{"compound": "AISe", "space_group": "I4/mcm", "method": "LDA (VWN)", "N(E) within ~0.2 eV of EF [states/eV per atom]": 0.036}
{"compound": "Ni2 Pt1 Ru1 Si4", "space_group": "Pm", "method": "DFT-PBE", "ρ [g cm⁻³]": 8.125, "avg. NN distance rNN [angstrom]": 2.360, "a [angstrom]": 5.446, "b lattice parameter [angstrom]": 3.196, "unit-cell edge length c [angstrom]": 6.175, "conventional unit-cell parameter β [deg]": 90.48}
{"compound": "zinc tin trioxide", "space_group": "C2/m", "method": "DFT-PBE", "distance from zinc to the closest atom in its first coordination shell [angstrom]": 1.939, "distance from zinc to the furthest atom in its first coordination sphere [angstrom]": 2.056}
{"compound": "Ge2 Ir1 Ni1", "space_group": "Pmn21", "system": "-2% equibiaxial strain in (001)", "method": "DFT-PBEsol", "mean atomic volume [Å^3/atom]": 14.2}
{"compound": "I2 O1 Sr2", "space_group": "Cmmm", "method": "DFT-PBE", "mean atomic volume [Å^3/atom]": 31.9, "experimental value": "I2 O1 Sr2 (Ibam): volume 31.09 Å³/atom (173 K, diffraction)"}
{"compound": "manganese disilicide", "space_group": "I4/mmm", "method": "DFT (LDA)", "remark": "without LO-TO splitting", "highest optical phonon frequency at Γ [cm^-1]": 505}
{"compound": "Co1 Mn1 Ni1 Pt1", "space_group": "Pmmm", "system": "+1.5% equibiaxial strain in (001)", "method": "DFT (LDA)", "net magnetization [μB per atom]": 1.01}
{"compound": "rock-salt lanthanum monotelluride", "method": "WC", "remark": "without LO-TO splitting", "highest optical phonon frequency at Γ [cm^-1]": 156}
{"compound": "Sn2GeSiO8", "space_group": "Pm", "system": "+1% biaxial strain in the (001) plane", "method": "PBE+D3(BJ)", "hole effective mass (harmonic mean over directions) [mₑ]": 1.648, "energy difference ΔE with respect to the unstrained lattice [meV atom⁻¹]": 1.768, "⟨σ∥⟩ (tension positive) [GPa]": 2.610}
{"compound": "Al6 As1 P5", "space_group": "C222", "method": "PET-OMat-S (machine-learned potential)", "mean atomic volume [Å^3/atom]": 21.3}
{"compound": "N2 P1 Sb1 Sr6", "space_group": "P4/mmm", "method": "PET-OMat-S (machine-learned potential)", "formation energy from the elements [eV/atom]": -0.87}
{"compound": "neodymium copper oxide", "space_group": "I4/mmm", "system": "+0.75% equibiaxial strain in (001)", "method": "CHGNet 0.3.0 (machine-learned potential)", "mean atomic volume [Å^3/atom]": 14.0, "experimental value": "unstrained Nd2CuO4 (I4/mmm): volume 13.45 Å³/atom (20 K, diffraction)"}
{"compound": "Br4 Mg1 Sr1", "space_group": "R-3m", "method": "HSE06@PBE", "calculated band gap Eg [eV]": 3.69}
{"compound": "Ge1 Se1 Sn1 Te1", "space_group": "Pmm2", "method": "PET-MAD-S 1.6 (machine-learned potential)", "wavenumber of the lowest-lying optical phonon at the Brillouin zone centre (negative if imaginary) [cm^-1]": -27.69}
{"compound": "HfN", "space_group": "P-6m2", "method": "PET-OMat-S (machine-learned potential)", "E − E(P63/mmc) [meV atom⁻¹]": 328.7}
{"compound": "silver hydrogen difluoride", "space_group": "R-3m", "system": "P = 4 GPa", "method": "GW (G₀W₀@PBE)", "calculated minimum vertical band gap [eV]": 3.933}
{"compound": "Al1 N2 Sc1", "space_group": "P4/mmm", "method": "DFT-PBE", "bulk elastic modulus [GPa]": 214}
{"compound": "InGaP2", "space_group": "Pmn21", "system": "-0.75% biaxial strain in the (001) plane", "method": "GFN1-xTB (tight binding)", "energy difference ΔE with respect to the unstrained lattice [meV atom⁻¹]": 0.832, "⟨σ∥⟩ (tension positive) [GPa]": -0.742}
{"compound": "MgAl2H8", "system": "sheet, +1.5% biaxial strain in its plane", "method": "DFT-PBEsol", "energy difference ΔE with respect to the unstrained lattice [meV atom⁻¹]": 0.522, "mean in-plane 2D stress (positive = tensile) [N/m]": 0.371}
{"compound": "C1 Hf2 N1", "space_group": "P2/m", "method": "DFT (r2SCAN)", "ρ [g cm⁻³]": 13.28, "avg. NN distance rNN [angstrom]": 2.274, "a [angstrom]": 5.600, "b lattice parameter [angstrom]": 3.237, "unit-cell edge length c [angstrom]": 7.923, "conventional unit-cell parameter β [deg]": 90.01}
{"compound": "Cd5HgS2Se4", "space_group": "P3m1", "method": "WC", "remark": "doubtful: the gap is so narrow that the bands may be crossed or inverted", "calculated band gap Eg [eV]": 0.13}
{"compound": "ditantalum pentoxide", "space_group": "Pbam", "method": "DFT (r2SCAN)", "calculated band gap Eg [eV]": 3.36, "experimental value": "Ta2O5 (phase not stated): band gap 4.0 eV"}
{"compound": "TaNbO5", "space_group": "Cm", "system": "+6.75% shear strain between [100] and [010]", "method": "SevenNet-0 (machine-learned potential)", "energy difference ΔE with respect to the unstrained lattice [meV atom⁻¹]": 4.466, "shear component of the stress tensor [GPa]": 1.504}
{"compound": "B2NP", "space_group": "P-6m2", "system": "at 2 GPa", "method": "DFT (LDA)", "mean atomic volume [Å^3/atom]": 12.0}
{"compound": "Ni2 Pd1", "space_group": "P-3m1", "method": "PET-OMat-S (machine-learned potential)", "isotropic shear modulus μ (Hill approximation) [GPa]": 76.79, "VRH-averaged elastic modulus E [GPa]": 202.6, "elastic tensor component C11 [GPa]": 303.2, "elastic tensor component C12 [GPa]": 139.2, "elastic tensor component C13 [GPa]": 115.9, "elastic tensor component C33 [GPa]": 332.9}
{"compound": "N3 Nb1 Ta1 V1", "space_group": "Pm", "system": "-2.4% equibiaxial strain in (100)", "method": "DFT (r2SCAN)", "a [angstrom]": 5.057, "b lattice parameter [angstrom]": 2.824, "unit-cell edge length c [angstrom]": 8.231, "ρ [g cm⁻³]": 10.36, "avg. NN distance rNN [angstrom]": 2.130, "distance from niobium to the closest atom in its first coordination shell [angstrom]": 2.147}
{"compound": "Al1 As1 In2 P2", "space_group": "P3m1", "method": "DFT-PBE", "hole effective mass (harmonic mean over directions) [mₑ]": 0.124, "isotropic shear modulus μ (Hill approximation) [GPa]": 32.53, "VRH-averaged elastic modulus E [GPa]": 82.97, "elastic tensor component C11 [GPa]": 110.4, "elastic tensor component C12 [GPa]": 39.35}
{"compound": "Fe1 Ni1 Pt1 W1", "space_group": "P4mm", "method": "DFT-PBE", "N(E) within ~0.2 eV of EF [states/eV per atom]": 0.814, "average vF [10⁵ m/s]": 3.263, "spin polarisation in the vicinity of the Fermi level [%]": -36.55, "maximum atom-resolved spin moment [μB]": 2.900}
{"compound": "Ag1 In1", "space_group": "Pm-3m", "method": "PBEsol+SOC", "N(E) within ~0.2 eV of EF [states/eV per atom]": 0.402, "average vF [10⁵ m/s]": 11.66}
{"compound": "Ge1 O8 Si2 Sn1", "space_group": "Pm", "system": "(001)-plane biaxial strain: +2%, cell clamped out of plane", "method": "DFT-PBE", "calculated minimum vertical band gap [eV]": 1.684}
{"compound": "Li3 S2 Se1", "space_group": "P4/mmm", "system": "P = 5 GPa", "method": "DFT (r2SCAN)", "N(E) within ~0.2 eV of EF [states/eV per atom]": 0.257}
{"compound": "Ba1 Hf2 O6 Sr1", "space_group": "P4/mmm", "system": "+1% equibiaxial strain in (110)", "method": "PET-OMAD-S (machine-learned potential)", "energy difference ΔE with respect to the unstrained lattice [meV atom⁻¹]": 2.776, "⟨σ∥⟩ (tension positive) [GPa]": 3.112}